Simulation summary

MgCoF4(010) slab in Cmmm, 13.2 Å thick film; PBEsol; magnetization M: 0.50 Bohr magnetons per atom
Zr3VO8(001) slab in Immm, 10.2 Å thick film; PBE; magnetization M: 0.08 Bohr magnetons per atom
Ni2MnIn in Fm-3m; PBE; magnetization M: 1.06 Bohr magnetons per atom; vs lab value: saturation moment per atom 1.143 μB (low-temperature magnetization)
FePt2Ni(110) slab in P4/mmm, 5.8 Å thick film; LDA; magnetization M: 1.14 Bohr magnetons per atom
B2 CoFe in Pm-3m, (110) surface, 12.1 Å film; LDA; magnetization M: 2.21 Bohr magnetons per atom
CrMnAs2, film, in (010) orientation,, with a thickness of about 12 Å, orientation given in the ordered crystal's own axes; r²SCAN; magnetization M: 1.32 Bohr magnetons per atom
AlB2-type CrB2 in P6/mmm; RPBE; magnetization M: 0.34 Bohr magnetons per atom
GdO(110) slab in F-43m, 7.6 Å thick film; r²SCAN (remark: not the ground state); magnetization M: 3.51 Bohr magnetons per atom
CoRh in P4/mmm; LDA; magnetization M: 0.87 Bohr magnetons per atom
MnBi2Te4 in R-3m; vdW-DF-C09; magnetization M: 0.71 Bohr magnetons per atom
LaMnAs, film, in (100) orientation,, with a thickness of about 8 Å, orientation given in the ordered crystal's own axes; PBE; magnetization M: 0.59 Bohr magnetons per atom
CuC2N2S2 in P-1, free-standing 2D crystal, thickness 1 layer; HSE06 (remark: not the ground state); magnetization M: 0.14 Bohr magnetons per atom
CoS2(001) slab in Pa-3, 5.4 Å thick film; PBEsol; magnetization M: 0.33 Bohr magnetons per atom
Fe3Co2, film, in (0001) orientation,, film thickness ~8 Å, {111}-oriented with respect to the parent cubic axes, Pt in place of the outermost Co; PBEsol; magnetization M: 2.10 Bohr magnetons per atom
RuCoNiAl in F-43m, (110) surface, 4.1 Å film; PBEsol; magnetization M: 0.64 Bohr magnetons per atom
MnFeO2(001) slab in I4_1/amd, 8.9 Å thick film; LDA (VWN); magnetization M: 2.11 Bohr magnetons per atom